CuVO3 (Im-3), -2% biaxial strain in the (001) plane by SevenNet-l3i5 (machine-learned potential) → mean atomic volume 9.8 Å³ per atom
AlBN2 (R3m) by HSE06 hybrid DFT → computed direct band gap 5.379 eV
intermetallic Nb7Sn (I4/mmm) by GGA-PBEsol → N(E) within ~0.2 eV of E_F 1.161 states/eV per atom, polycrystalline shear modulus in the Voigt-Reuss-Hill approximation 43.71 GPa, modulus of elasticity (Hill average) 121.0 GPa, stiffness matrix element C11 249.1 GPa, stiffness matrix element C12 132.2 GPa, stiffness matrix element C13 143.8 GPa
ruthenium zirconium tungsten nitride RuZrWN2 (R3m) by PET-OMat-S (machine-learned potential) → formation energy per atom -0.51 eV per atom
C9H3Cl2NO2S (C2/c), at 3 GPa by PET-OMAD-S+D3(BJ) (machine-learned potential) → mean atomic volume 10.8 Å³ per atom; vs expt.: C9H3Cl2NO2S (C2/c) at ambient pressure: volume = 13.11 Å³/atom (120 K, diffraction)
nickel vanadium germanide NiVGe (I4/mmm) by DFT-LDA → mean atomic volume 12.7 Å³ per atom
C14H14N4O4 (P-1) by SevenNet-l3i5+D3(BJ) (machine-learned potential) (remark: doubtful: it relaxed to a cell whose proportions differ from the given one's by over 8%) → formation energy per atom -0.27 eV per atom
CaBiSe2F (P4/nmm) by MS2 → hole eff. mass (directional harmonic avg.) 0.137 m_e, median energy of optical excitations 1.862 eV
barium yttrium iron oxide BaYFe2O5 (P4/mmm) by GGA-PBEsol (remark: not the ground state) → mean atomic volume 11.9 Å³ per atom; vs expt.: volume = 12.95 Å³/atom (diffraction)
tantalum niobium molybdenum phosphide Ta2Nb2MoP5 (P-6m2), uniaxially strained by -0.75% along [11-20] by r2SCAN meta-GGA → lattice parameter a 3.306 Å, length of lattice vector c 32.95 Å, density 8.543 g/cm³, average nearest-neighbor distance 2.510 Å, minimum first-shell coordination distance d_min of Ta 2.523 Å, distance from tantalum to the furthest atom in its first coordination sphere 2.534 Å
yttrium niobium oxide Y3NbO7 (Pnma) by MACE-MPA-0 (machine-learned potential) → mean atomic volume 13.7 Å³ per atom
B2 RuGa (Pm-3m), (001)-plane biaxial strain: +0.75% by HSEsol → N(E) within ~0.2 eV of E_F 0.534 states/eV per atom, mean carrier speed at the Fermi energy 8.340 10⁵ m/s